- film of fcc Al (110) on tetragonal Pr<sub>2</sub>O<sub>2</sub>Te (103): r2SCAN+rVV10 (remark: this method failed a lab check: work of separation) work of separation 0.973 J/m²
- rhombohedral Ba<sub>2</sub>NF (0001) deposited on cubic SrTe (100): r2SCAN+rVV10 with HSE06 band edges valence offset (film less substrate) 0.955 eV, conduction offset (film less substrate) 0.596 eV
- orthorhombic BaNb<sub>2</sub>O<sub>6</sub> (010) deposited on tetragonal Ga<sub>2</sub>Te<sub>5</sub> (101): r2SCAN+rVV10 with HSE06 band edges valence offset (film less substrate) -3.70 eV, conduction offset (film less substrate) -0.854 eV
- orthorhombic yttrium orthoscandate (YScO<sub>3</sub>) in Pnma, no. 62: DD-RSH-CAM with spin-orbit coupling theoretical band gap 7.7 eV [measured: YScO3 (amorphous): band gap 6.0 eV (film)]
- P3121 Te(10-10) on P63mc CdSe(11-20): r2SCAN+rVV10 with HSE06 band edges valence offset (film less substrate) 1.26 eV, conduction offset (film less substrate) 0.217 eV
- film of fluorite-type NiSi<sub>2</sub> (110) on cubic RbI (100): r2SCAN+rVV10 (remark: this method failed a lab check: work of separation) work of separation 0.339 J/m²
- monolayer GaS on Cu(110): r2SCAN+rVV10 with HSE06 band edges (remark: this method failed a lab check: a barrier's change between two contacts, against spectra) electron barrier 0.518 eV, hole barrier 2.76 eV
- film of orthorhombic P (010) on tetragonal TeO<sub>2</sub> (101): r2SCAN+rVV10 work of separation 0.334 J/m², shortest distance across 3.06 Å, interface dipole 0.0605 eV
- P212121 KAs(001) on Fm-3m Na2S(110), fit 2: r2SCAN+rVV10 with HSE06 band edges valence offset (film less substrate) 2.80 eV, conduction offset (film less substrate) 0.558 eV
- AlAs<sub>1−x</sub>P<sub>x</sub> (x = 0.6875)/AlP heterojunction on a (110) AlAs<sub>0.125</sub>P<sub>0.875</sub> substrate: HSE06 + spin-orbit coupling electron barrier from the first layer into the second -0.0464 eV, hole barrier from the first layer into the second 0.252 eV, theoretical first layer's gap 2.02 eV, theoretical second layer's gap 2.23 eV
- film of orthorhombic CoGe<sub>2</sub> (201) on cubic Ir (110): r2SCAN+rVV10 work of separation 4.40 J/m², shortest distance across 2.42 Å, contact potential -0.257 eV
- monolayer WSe2 on Ga(010): r2SCAN+rVV10 with HSE06 band edges (remark: this method failed a lab check: a barrier's change between two contacts, against spectra) electron barrier 0.817 eV, hole barrier 0.932 eV
- rhombohedral Sb in R-3m: r2SCAN+rVV10 volume 31 Å³ per atom [measured: volume 30.20 Å³/atom (diffraction)]
- Fm-3m HfO2(110) on F-43m CuI(110): r2SCAN+rVV10 work of separation 0.636 J/m², shortest distance across 1.84 Å, interface dipole -2.38 eV
- rock-salt LiH (100) deposited on cubic Si (100): r2SCAN+rVV10 with HSE06 band edges valence offset (film less substrate) -1.70 eV, conduction offset (film less substrate) 1.15 eV
- orthorhombic YAlO<sub>3</sub> (001) deposited on orthorhombic GeSe (001): r2SCAN+rVV10 with HSE06 band edges valence offset (film less substrate) -2.79 eV, conduction offset (film less substrate) 3.24 eV
- fcc Pt (111)/orthorhombic Ca<sub>2</sub>Ga<sub>2</sub>O<sub>5</sub> (010) contact: r2SCAN+rVV10 with HSE06 band edges (remark: this method failed a lab check: a barrier's change between two metals on one substrate) electron barrier 1.84 eV, hole barrier 2.17 eV
- film of monoclinic TaSb<sub>2</sub> (001) on orthorhombic Bi<sub>2</sub>SiO<sub>5</sub> (100): r2SCAN+rVV10 (remark: this method failed a lab check: work of separation) work of separation 2.75 J/m²
- C2/m CoGe(110) on P21/m ZrS3(001): r2SCAN+rVV10 with HSE06 band edges (remark: this method failed a lab check: a barrier's change between two metals on one substrate) electron barrier 0.225 eV, hole barrier 1.74 eV
- rhombohedral Ba<sub>2</sub>BiSbO<sub>6</sub> (11-20) deposited on hexagonal WSe<sub>2</sub> (0001): r2SCAN+rVV10 with HSE06 band edges valence offset (film less substrate) -0.617 eV, conduction offset (film less substrate) 0.669 eV
- tetragonal TeO<sub>2</sub> (101) deposited on tetragonal Ba<sub>2</sub>SnO<sub>4</sub> (001): r2SCAN+rVV10 with HSE06 band edges conduction offset (film less substrate) -0.208 eV
- film of cubic CoGa (110) on half-Heusler NbFeSb (110): r2SCAN+rVV10 shortest distance across 2.45 Å, interface dipole 1.23 eV
- film of MAX-phase V<sub>2</sub>GaC (0001) on hexagonal Mg (10-10): r2SCAN+rVV10 work of separation 2.55 J/m², shortest distance across 2.63 Å, contact potential 1.14 eV
- orthorhombic In<sub>4</sub>Se<sub>3</sub> (100) deposited on tetragonal Sm<sub>2</sub>O<sub>2</sub>Te (102): r2SCAN+rVV10 with HSE06 band edges (remark: 4f levels left out) valence offset (film less substrate) 0.502 eV, conduction offset (film less substrate) -0.900 eV
- orthorhombic CsCuO (010) deposited on cubic Si (111), lattice match 4: r2SCAN+rVV10 with HSE06 band edges valence offset (film less substrate) -0.0154 eV, conduction offset (film less substrate) 1.06 eV
- Hf<sub>3</sub>Ru in contact with a-HfSiO<sub>4</sub>: r2SCAN (remark: a learned potential made the glass; this method failed a lab check: effective work function on HfO₂) effective work function 3.94 eV
- cubic Cs<sub>2</sub>TeBr<sub>6</sub> (111) deposited on cubic Si (111): r2SCAN+rVV10 with HSE06 band edges valence offset (film less substrate) -1.45 eV, conduction offset (film less substrate) -0.133 eV
- cubic CrN (100) deposited on cubic TiPtGe (100): r2SCAN+rVV10 with HSE06 band edges valence offset (film less substrate) -0.597 eV, conduction offset (film less substrate) -0.483 eV
- WSSe/PtTeSe bilayer: r2SCAN+rVV10 with HSE06 band edges electron barrier from the lower sheet into the upper 1.13 eV
- film of hexagonal Nb<sub>5</sub>N<sub>6</sub> (0001) on orthorhombic Fe<sub>3</sub>C (010): r2SCAN+rVV10 work of separation 2.93 J/m², shortest distance across 2.24 Å, contact potential -0.696 eV
- monoclinic NdSe<sub>2</sub> (100) deposited on cubic GaAs (100), lattice match 2: r2SCAN+rVV10 with HSE06 band edges (remark: 4f levels left out) valence offset (film less substrate) -0.575 eV, conduction offset (film less substrate) -1.44 eV
- fcc Cu (110)/M'-GdTaO<sub>4</sub> (001) contact, lattice match 3: r2SCAN+rVV10 with HSE06 band edges (remark: this method failed a lab check: a barrier's change between two metals on one substrate; 4f levels left out) electron barrier 1.05 eV, hole barrier 4.55 eV